{"formula": "Al2MnNi3", "sg": "P4/mmm, No. 123", "case": "ε_[100] = -1.5%, uniaxial", "xc": "PBEsol", "lattice constant c [Å]": 8.605, "density [g/cm³]": 6.724, "mean distance to the nearest neighbour [Å]": 2.474, "shortest distance from Al to its first shell of neighbours [Å]": 2.469, "longest distance from Al to its first shell of neighbours [Å]": 2.486, "mean transverse strain [%]": 0.633}
{"formula": "ordered Sc0.5In0.25Ga0.25N", "sg": "Pmm2, No. 25", "xc": "PET-OMat-S+D3(BJ) (machine-learned potential)", "volume [Å³/atom]": 11.2}
{"formula": "TiTaRuAl", "sg": "Pmmm", "xc": "RPBE", "remark": "doubtful: it relaxed to a cell whose proportions differ from the given one's by over 8%", "volume [Å³/atom]": 16.1}
{"formula": "Mg5O7Zn2", "sg": "I4/mmm, No. 139", "case": "ε_[001] = +2.4%, uniaxial", "xc": "PBE", "mean transverse strain [%]": -0.661}
{"formula": "Bi2O6SnSr", "sg": "R32, No. 155", "xc": "HSE06@PBE", "computed smallest direct gap [eV]": 1.520}
{"formula": "cubic BaBiO3", "sg": "Fm-3m, No. 225", "xc": "LDA", "remark": "doubtful: it includes the strain energy of another functional's geometry", "formation energy [eV/atom]": -2.17}
{"formula": "Al2Co", "sg": "P-3m1, No. 164", "xc": "r2SCAN", "density of states within about 0.2 eV of the Fermi level [states/eV per atom]": 0.357, "mean Fermi velocity [10⁵ m/s]": 5.959}
{"formula": "InTe", "sg": "R3m", "xc": "MACE-MPA-0+D3(BJ) (machine-learned potential)", "formation energy [eV/atom]": -0.27, "experiment": "InTe (I4/mcm): formation enthalpy = -71.2 kJ/mol (298.15 K, direct synthesis in a calorimetric bomb)"}
{"formula": "GeO6Si2", "sg": "C222, No. 21", "case": "ε_[100] = +1%, uniaxial", "xc": "PBEsol+D3", "computed smallest direct gap [eV]": 4.532}
{"formula": "hexagonal AlO3Y", "xc": "PBEsol", "formation energy [eV/atom]": -3.36, "experiment": "AlO3Y (perovskite, Pnma): formation enthalpy = -1813.4 kJ/mol, or -3.7589 eV/atom (298 K)"}
{"formula": "HfN8Si5", "sg": "Pm, No. 6", "xc": "PBEsol", "mean distance from the Hf site to its 4 nearest neighbours [Å]": 1.971}
{"formula": "ordered W0.5Mo0.5Ge0.25Si1.75", "sg": "P4mm, No. 99", "xc": "PET-OMat-S (machine-learned potential)", "shear modulus (Hill average) [GPa]": 154.4, "Young's modulus (Hill average) [GPa]": 369.0, "elastic constant C11 [GPa]": 359.5, "elastic constant C12 [GPa]": 129.9, "elastic constant C13 [GPa]": 98.46, "elastic constant C33 [GPa]": 444.9}
{"formula": "wurtzite AlN", "case": "-0.5% (0001) biaxial strain", "xc": "MEAM (force field)", "volume [Å³/atom]": 10.4, "experiment": "unstrained AlN (P63mc): volume = 10.43 Å³/atom (diffraction)"}
{"formula": "Hf2Ni3Si", "sg": "P63/mmc, No. 194", "xc": "PBE", "formation energy [eV/atom]": -0.66}
{"formula": "Cr2MoN3", "sg": "P-3m1, No. 164", "xc": "PBEsol", "volume [Å³/atom]": 9.0}
{"formula": "NbO2", "sg": "C2/m, No. 12", "case": "+1.5% (001) biaxial strain", "xc": "WC", "volume [Å³/atom]": 13.7, "experiment": "unstrained NbO2 (I41/a): volume = 11.71 Å³/atom (diffraction)"}